Computed values

Within r2SCAN, of the electrons alone, CuVO3 (space group Fmmm) is found to have a birefringence magnitude of 0.207 and an index of refraction (n) of 2.356.
TlCaF3 (space group Pm-3m) was studied in HSE06, of the electrons alone, at long wavelengths, where its birefringence magnitude equals 0.000 and its index of refraction (n) equals 1.618.
NaCu3Te2 (space group R-3m) was studied in r2SCAN, of the electrons alone, at long wavelengths, where its birefringence magnitude equals 0.585.
Within r2SCAN, of the electrons alone, at long wavelengths, RbYTe2 (space group P6_3/mmc) is found to have a birefringence magnitude of 0.329 and an index of refraction (n) of 2.406.
Within r2SCAN, of the electrons alone, at long wavelengths, GaAlF6 (space group Imma) is found to have a birefringence magnitude of 0.013 and an index of refraction (n) of 1.330.
Within r2SCAN, of the electrons alone, at long wavelengths, NaBe2(BO3)F2 (space group Cc) is found to have a birefringence magnitude of 0.085 and an index of refraction (n) of 1.371.
Within r2SCAN, of the electrons alone, at long wavelengths, Pb2PoTe (space group P4/mmm) is found to have a birefringence magnitude of 0.021 and an index of refraction (n) of 5.382.
Within r2SCAN, of the electrons alone, at long wavelengths, KAg3Se2 (space group C2/m) is found to have a birefringence magnitude of 0.289.
Within r2SCAN, of the electrons alone, at long wavelengths, BeBrCl (space group Pmm2) is found to have a birefringence magnitude of 0.112 and an index of refraction (n) of 1.765.
Cs2SiF6 (space group Fm-3m) was studied in HSE06, of the electrons alone, at long wavelengths, where its birefringence magnitude equals 0.000 and its index of refraction (n) equals 1.380. In the lab, it shows a refractive index of 1.38 (at 589.3 nm).
TlPb2S2Br (space group C2/m) was studied in r2SCAN, of the electrons alone, where its birefringence magnitude equals 0.215 and its index of refraction (n) equals 2.903.
Within r2SCAN, of the electrons alone, at long wavelengths, Cs2AlBS4 (space group C2) is found to have a birefringence magnitude of 0.185 and an index of refraction (n) of 1.868.